Computed values

- PdSeI₂ [P1̄, triclinic], (010) surface, film thickness 12.8 Å: LDA work function 5.75 eV
- KUF₆ [R3̄, rhombohedral], (112̄0) surface, film thickness 11.5 Å: PBEsol net magnetic moment 0.12 μB per atom
- Sc₄PtCu₂Ga [R3̄m, rhombohedral], point defect W_Sc (14-fold site), sublattice concentration 1/16: HSE06 substitution energy 3.08 eV
- Ba₂Al₄Si₃Ge [P4̄m2, tetragonal], point defect V_Al× (site 1 of 3), 30-site supercell: optB88-vdW density of states within about 0.4 eV of the Fermi level 0.287 states/eV per atom
- CoNiAs [Pnma, orthorhombic], (010) surface, film thickness 3.5 Å: r2SCAN+rVV10 surface energy 1.63 J/m²
- gunningite (H₂ZnSO₅), point defect Zn_S×, 36-site supercell: r²SCAN net spin moment of the cell 4 μB, largest spin moment on one atom 0.842 μB
- MgZnS2 [Pnma], (100) surface, 9.4 Å film: r²SCAN surface energy 0.45 J/m²
- Ca2YAu3 [Cmmm]: r2SCAN+SOC density of states within about 0.2 eV of the Fermi level 0.526 states/eV per atom
- Cs₂MoOF₅ [I4mm, tetragonal]: HSE06 calculated band gap 3.34 eV
- MgB₂F₈ [C2/m, monoclinic], two-dimensional crystal, 1L: LDA electron affinity 2.30 eV
- RaAgSF [P4/nmm, tetragonal], point defect Cd_Ag, sublattice concentration 1/8: r²SCAN lattice constant a 4.343 Å, lattice constant c 9.671 Å, mean distance from the doped site to its 4 nearest neighbours 2.724 Å, change in volume per atom 1.733 %
- CaRh₄As₃ [P4/mmm, tetragonal]: SCAN+rVV10 density of states within about 0.4 eV of the Fermi level 0.425 states/eV per atom
- BaMgGaSn2 [I-4m2]: PET-OMAD-S (machine-learned potential) bulk modulus 37 GPa
- BaLaPd₂Ga₂, (112̄0)-cut slab, roughly 9 angstroms thick: PBEsol+DMFT largest lasting moment of a d shell in the paramagnet 0.014 μB, largest instantaneous moment of a d shell 0.728 μB, mass enhancement of the quasiparticles 1.005
- TlCl [Fm3̄m, cubic]: GW (G₀W₀@r2SCAN) calculated band gap 3.95 eV [experiment: TlCl (Pm-3m): band gap 3.22 eV (indirect)]
- Zr₃Fe [P4/mmm, tetragonal]: PET-OMat-S (machine-learned potential) volume 19.5 Å³ per atom [experiment: Zr3Fe (Cmcm): volume 20.09 Å³/atom (diffraction)]